Simulation summary

L10 NiPd (P4/mmm)
functional: PET-OMat-S (machine-learned potential)
enthalpy of formation: 0.0 eV/atom

Ni3S2 (R32, No. 155), (0001) surface plane, 9.5-Å-thick slab
functional: PBE
electron work function: 5.3 eV

K2NiF4-type Cs2CdCl4, (100) surface plane, 8.1-Å-thick slab
functional: HSE06
calculated smallest valence-to-conduction band gap at the same k-point: 4.775 eV

MoSeTe (Pmn21), sheet, 3 layers
functional: LDA
N(E) within ~0.2 eV of EF: 0.323 states/eV per atom

wurtzite AlN (P63mc), neutral O interstitial, 48-atom cell, from the pure elements
functional: SevenNet-l3i5+D3(BJ) (machine-learned potential)
formation energy: 1.6 eV

BaPbTi2O6 (P4mm, No. 99)
functional: MACE-MPA-0 (machine-learned potential)
atomic volume: 14 Å³/atom

ordered Sc0.6In0.4N (C2/m, No. 12)
functional: HSEsol
calculated smallest valence-to-conduction band gap at the same k-point: 2.587 eV

SnZrS4 (P2/m, No. 10)
functional: rev-vdW-DF2
atomic volume: 23 Å³/atom

ordered Ga0.4In0.6As (R3m, No. 160), (11-20) surface plane, 6.3-Å-thick slab
functional: HSE06+D4
conduction band minimum below the vacuum level: 4.4 eV

ordered Cd0.25Zn0.75O (Pm, No. 6), copper atom occupying a zinc lattice site (site 1 of 3), 1 out of 12
functional: PET-OMat-S (machine-learned potential)
substitution energy: 2.5 eV

ordered AgCl0.5Br0.5 (R-3m, No. 166), zinc atom occupying a silver lattice site, -1.5% biaxial strain in the (0001) plane (cubic {111}), 12.5% Zn substitution
functional: PBE
lattice parameter along the a axis: 3.993 angstrom
unit-cell edge length c: 20.18 angstrom
mean distance between the dopant and its 6 nearest neighbours: 2.840 angstrom
atomic volume change ΔΩ/Ω0: -0.052 %

InGaZnO4 (R3m, No. 160), (11-20) surface plane, 6.6-Å-thick slab
functional: r²SCAN+D3(BJ)
valence band maximum below the vacuum level: 6.5 eV

Al5GaN4AsP (P3)
functional: PBEsol
CBM effective mass: 0.19 m_0

ordered GeS0.5Se0.5 (Pmc2_1, No. 26)
functional: rev-vdW-DF2
calculated band gap: 0.9 eV
experiment: GeS0.5Se0.5 (alloy, Pnma): band gap = 1.38 eV (polarised absorption and photoreflectance)

TaSiC2 (P3m1), neutral Si vacancy (site 2 of 3), 36-atom cell, from the pure elements
functional: MACE-MPA-0 (machine-learned potential)
formation energy: 4.7 eV

W3Pd2GeSi3 (Fmm2)
functional: PBE
N(E) within ~0.4 eV of EF: 0.694 states/eV per atom

1T-TaSe2 (P-3m1, No. 164), titanium atom occupying a tantalum lattice site, 1-in-9 doping, with -3% equibiaxial strain parallel to (0001)
functional: PBE+D3(BJ)
substitution energy: -1.0 eV

wurtzite CdTe, (10-10) surface plane, 8.1-Å-thick slab
functional: PBE
specific surface energy: 0.2 J/m^2

Ga2AlSb3 (C222_1, No. 20), (110) surface plane, 5.8-Å-thick slab
functional: PBEsol
conduction band minimum below the vacuum level: 4.1 eV

TiVI6 (P-31m, No. 162), neutral carbon interstitial, 24 atoms per supercell
functional: PBE
N(E) within ~0.4 eV of EF: 0.539 states/eV per atom
spin polarisation near the Fermi level: 59.93 %
total spin magnetic moment of the cell: 6.609 μB
largest single-site spin moment (m_max): 2.328 μB

Sr3CdFe2O6 (C2/m)
functional: vdW-DF-cx
enthalpy of formation: -2.2 eV/atom

GaAlB2N4 (Cm), (010) surface, 5.7 Å film
functional: PBE+D3(BJ)
remark: doubtful: it includes the strain energy of another functional's geometry
specific surface energy: 1.5 J/m^2

GaAlO3 (Cm), Ti substituting for Al (6-fold site), 1 in 6
functional: PBEsol
lattice parameter along the a axis: 12.15 angstrom
cell length b: 3.014 angstrom
unit-cell edge length c: 5.744 angstrom
mean distance between the dopant and its 6 nearest neighbours: 2.054 angstrom
atomic volume change ΔΩ/Ω0: 2.129 %

HfTiV2O8 (Pm)
functional: PBEsol
calculated density: 3.800 g/cm3
average nearest-neighbor distance ⟨dNN⟩: 1.830 angstrom
lattice parameter along the a axis: 5.864 angstrom
cell length b: 3.800 angstrom
unit-cell edge length c: 8.947 angstrom
cell angle beta (conventional cell): 90.63 degrees

HgIn (R-3m, No. 166), tin atom occupying an indium lattice site, 1-in-16 doping, with +2.4% equibiaxial strain parallel to (0001)
functional: PET-OMat-S (machine-learned potential)
substitution energy: 0.2 eV

AuAg (R-3m, No. 166), (11-20) surface plane, 5.8-Å-thick slab
functional: revPBE
remark: doubtful
N(E) within ~0.2 eV of EF: 0.409 states/eV per atom

orthorhombic GeS, 2D sheet, 1L
functional: LDA
valence band maximum below the vacuum level: 4.7 eV
experiment: GeS (orthorhombic (GeS-type, Pnma)): ionisation energy = 5.7 eV (photoemission)

TaMoS2Se2 (P3m1), neutral Mo vacancy, 24-atom cell
functional: LDA
N(E) within ~0.4 eV of EF: 0.658 states/eV per atom

B2 CoFe (Pm-3m), neutral B interstitial, 32-atom cell, Co-rich
functional: r2SCAN
remark: doubtful: it includes the strain energy of another functional's geometry
formation energy: 2.5 eV

fluorite-type LuH2 (Fm-3m, No. 225), neutral vacant lutetium site, 24 atoms per supercell
functional: r²SCAN+D3(BJ)
N(E) within ~0.4 eV of EF: 0.173 states/eV per atom

Ba2SrSi6 (P-1, No. 2), rubidium atom occupying a barium lattice site, 1 out of 8
functional: r2SCAN
N(E) within ~0.4 eV of EF: 0.247 states/eV per atom

MgAl2S2Se2 (R-3m), under -2.4% of biaxial strain in the (0001) plane (on the ordered crystal's own axes)
functional: HSE06
calculated maximum bandgap in the neighbourhood of the Fermi energy: 3.206 eV
calculated energy of the lowest unoccupied state relative to the highest occupied state: 3.206 eV